DFT results

SevenNet-0+D3(BJ) (machine-learned potential) predicts that tetragonal Lu₂AsPO₈ (I-4m2, #119) has a volume of 12.0 Å³/atom.
PBEsol gives orthorhombic AuIn₄ (Ccce, #68) (under biaxial strain of +1% in the (010) plane) a volume of 24.2 Å³/atom.
PBE+U gives Li2NiV3O10 (Pm) a volume of 12.8 Å³/atom.
PBE gives Mg2CdZnO4 (P3m1) a volume of 13.4 Å³/atom.
GFN1-xTB (tight binding) predicts that monoclinic In₂GaAlN₄ (Cm, #8) (+2% [100] uniaxial strain) has a volume of 14.9 Å³/atom.
CHGNet 0.3.0 (machine-learned potential) predicts that tetragonal In₃Ga₂As₅ (I-4m2, #119) (under biaxial strain of -0.5% in the (100) plane) has a volume of 27.2 Å³/atom.
MACE-MPA-0 (machine-learned potential) predicts that trigonal InGaP₂ (P3m1, #156) (under biaxial strain of -1.5% in the (10-10) plane) has a volume of 23.4 Å³/atom.
PBEsol gives rhombohedral NaBiSeTe (R3m, #160) a volume of 29.5 Å³/atom.
MACE-MPA-0 (machine-learned potential) gives CdZn3O4 (Pm) (+1% uniaxial strain along [010]) a volume of 13.5 Å³/atom.
rigid-ion Morse (force field) gives tetragonal Ba₂SrCaTi₄O₁₂ (I4/mmm, #139) (under biaxial strain of -1% in the (110) plane) a volume of 12.1 Å³/atom.
PET-OMAD-S+D3(BJ) (machine-learned potential) gives β-ZnP₂O₆ (under biaxial strain of +1% in the (001) plane) a volume of 13.1 Å³/atom. When unstrained ZnP2O6 (Cc) is measured, the volume is 13.17 Å³/atom (293 K, diffraction).
PBE predicts that fcc Al (R-3m starting geometry) has a volume of 16.5 Å³/atom. As measured, it has a volume of 16.41 Å³/atom (diffraction).
MACE-MPA-0 (machine-learned potential) predicts that Pb2ZrRuO6 (I4mm) has a volume of 13.8 Å³/atom.
PBE gives C11b WSi₂ (under biaxial strain of -3.6% in the (001) plane) a volume of 12.9 Å³/atom. As measured, unstrained WSi2 (I4/mmm) has a volume of 13.48 Å³/atom (diffraction).
r2SCAN predicts that SnGe3 (P-6m2) has a volume of 25.8 Å³/atom.
BLYP predicts that hexagonal Ta₅NbN₆ (P-6, #174) has a volume of 12.0 Å³/atom.